DFT results

HSE06 predicts that FeSeO in P2<sub>1</sub>/c has a theoretical bandgap energy of 2.22 eV.
HISS+SOC gives the (110) facet of CaLaS<sub>2</sub> in P4/mmm (17.2 Å slab) a theoretical bandgap energy of 0.00 eV.
HISS gives the (11-20) facet of BaLaAu<sub>4</sub> in P6/mmm (4.8 Å slab) a theoretical bandgap energy of 0.00 eV.
In experiments on bulk ScNiSb (F-43m), the band gap is 0.38 eV (Arrhenius fit of resistivity). HSE06 predicts that the (110) facet of half-Heusler ScNiSb (8.5 Å slab) has a theoretical bandgap energy of 0.50 eV.
GLLB-SC predicts that Ba<sub>2</sub>SeH<sub>2</sub> in P-3m1 has a theoretical bandgap energy of 4.62 eV.
HSE06 predicts that Ca<sub>4</sub>GeTe<sub>4</sub>S in I4 has a theoretical bandgap energy of 2.36 eV.
SOGGA gives the (001) surface of Ir2RhAl8 in Immm (5.7 Å film) a theoretical bandgap energy of 0.00 eV.
HSE06 gives Mg<sub>2</sub>AgGaSe<sub>4</sub> in I-42m a theoretical bandgap energy of 2.47 eV.
In the lab, bulk TlS (I4/mcm) shows a band gap of 1.1 eV (single crystal). HSE06@PBE gives the (101) facet of tetragonal TlS in I4/mcm (7.7 Å slab) a theoretical bandgap energy of 2.06 eV.
HSE06 gives Sr<sub>2</sub>PdGa<sub>10</sub> in I4/mmm a theoretical bandgap energy of 0.00 eV.
HSE06 gives the (100) surface of NaCa3Bi2H in Immm (4.6 Å film) a theoretical bandgap energy of 1.40 eV.
HSE06 predicts that SrCa<sub>5</sub>Zn<sub>4</sub> in P4/mmm has a theoretical bandgap energy of 0.00 eV.